With r2SCAN, we obtain for a CaHfSb₂(101̄7) slab (space group R3̄m) a surface energy γ of 0.71 J m-2. Calculations on the (001) surface of Y4HfN5 (space group I4) with r2SCAN yield a surface energy γ of 1.18 J m-2. Calculations on KLuZnSe3 (space group Cmcm) with r²SCAN+U, at the ground state's structure yield an estimated energy separation from the Ce³⁺ 5d state to the conduction band minimum of 0.32 eV. Calculations on NaPrMo₂O₈ (space group I4̄) with HSE06 (remark: 4f levels left out) yield a theoretical energy gap of 4.90 eV. With r²SCAN+rVV10, we obtain for anorpiment (As2S3) (space group P-1) a V/N of 24.7 Å³/atom. Experiment gives it a volume of 24.42 Å³/atom (diffraction). Calculations on CdSiAsP (space group I212121) with DD-r²SCANH with spin-orbit coupling yield a theoretical energy gap of 1.92 eV. Calculations on interstitial Ni in Cu2Nb8O21 (space group C2/m) with r²SCAN, against HSE06's band edges yield an EC − ED of 0.10 eV and a depth of the deepest CTL from the closest band edge of 1.00 eV. With r2SCAN, we obtain for ordered W₀.₅Mo₀.₅ (space group Fd3̄m) an incompressibility of 298 GPa. With r²SCAN+U+rVV10, we obtain for NiSn(BO₃)₂ (space group R3̄) an incompressibility of 182 GPa. With r²SCAN+rVV10, we obtain for Ba₃AsP₂ (space group P6̄2m) a shear modulus of elasticity of 18 GPa and an elastic modulus (E) of 46 GPa. With r²SCAN+rVV10, we obtain for Cu2B2SeS3 (space group C2) a net magnetization of 0.00 μB/atom. With vdW-DF-cx, we obtain for 1T-rhodium ditelluride (space group P3̄m1) an E_form of -0.38 eV atom⁻¹. Calculations on the (110) surface of ThSbSe (space group P4/nmm) with r2SCAN yield a work function of 3.50 eV. With r2SCAN, we obtain for a V₃Te(210) slab (space group Pm3̄n) a work function of 3.97 eV. Calculations on ScI₃ (scandium triiodide) (space group P6₃/mmc) with HSE06 yield a theoretical direct gap Eg^dir of 2.32 eV and a theoretical Eg^SOC of 2.21 eV. With r2SCAN, we obtain for Ag₈Hg₄CoGe₃O₁₆ (space group C2) an incompressibility of 70 GPa. Calculations on a Zr₁₃Zn₂(111) slab (space group P1̄) with r2SCAN yield a surface energy γ of 1.77 J m-2. With r2SCAN, we obtain for ZrTa5C5 (space group C2/m) an E_form of -0.74 eV atom⁻¹. Calculations on Ta₃Te₂ (space group I4/mmm) with r2SCAN yield a net magnetization of 0.00 μB/atom. With r2SCAN, we obtain for RbLiTe (space group P4/nmm) an E_form of -1.25 eV atom⁻¹. Calculations on Hg3W2O9 (space group P21/m) with HSE06 yield an E_form of -1.33 eV atom⁻¹. Calculations on a Fe₅GeB₂(001) slab (space group I4/mcm) with r2SCAN yield an adsorption energy E_ads of H at the r2SCAN level of -0.366 eV, an E_ads of CO (r2SCAN) of -1.42 eV and an atomic hydrogen adsorption energy minus CO adsorption energy from the r²SCAN meta-GGA of 1.06 eV. Calculations on Mg₁₆HfSn₁₅P₃₂ (space group I4̄) with r²SCANh yield an E_form of -0.45 eV atom⁻¹. With r2SCAN, we obtain for Ca2AsBr (space group R-3m) a ρ_calc of 3.45 g/cc, a formation energy ΔEcp relative to the most competing phases of 8 meV atom⁻¹ and a cohesive energy of 3.89 eV atom⁻¹. With r2SCAN, we obtain for Co₄Al₂₀O (space group P4̄2m) (spin-unpolarized) a ρ_calc of 3.49 g/cc, a cohesive energy of 4.13 eV atom⁻¹ and a density of states at the Fermi level of 0.19 per eV per atom. Calculations on Ti6B (space group P-31c) (no spin) with r2SCAN yield an E_form of -0.04 eV atom⁻¹. Calculations on a C₆Te₂F₁₂(011) slab (space group P2₁/c) with r²SCAN+rVV10 yield an E_vac − E_VBM of 6.35 eV. Calculations on PbCu7In8Te16 (space group I-4) with HSEsol yield an E_form of -0.34 eV atom⁻¹. With HSE06+D3, we obtain for Mg2SbN3 (space group Cmcm) an E_form of -0.48 eV atom⁻¹. Calculations on Mg₆SeS₅ (space group C2/m) (start: r²SCAN) with G0W0@r²SCAN yield a minimum direct G0W0 band gap (r2SCAN starting point) of 4.61 eV and a ΔEg (direct minus fundamental, G0W0 from r²SCAN) of 0.08 eV. Calculations on an Al₂GeSe(110) slab (space group I4̄2d) with r2SCAN (remark: on (110), nearest to Al and Ge) yield a dissociation barrier of adsorbed H₂ (r2SCAN) of 0.43 eV, a r2SCAN activation energy for H₂ dissociation from the gas phase of 0.374 eV and a r²SCAN transition state energy for dissociative chemisorption of H₂ of 0.37 eV. Calculations on FeNb3S6 (space group P6322) with r2SCAN yield a highest magnetic moment on any atom of 3.26 μB, a μ0M of 0.00 T, an abs(P(EF)) of 0.00 % and an energy change from FM to the most stable non-FM ordering of -7 meV per magnetic atom. In the lab, it shows an ordered moment of 3.8 μB (for Fe, 4.2 K).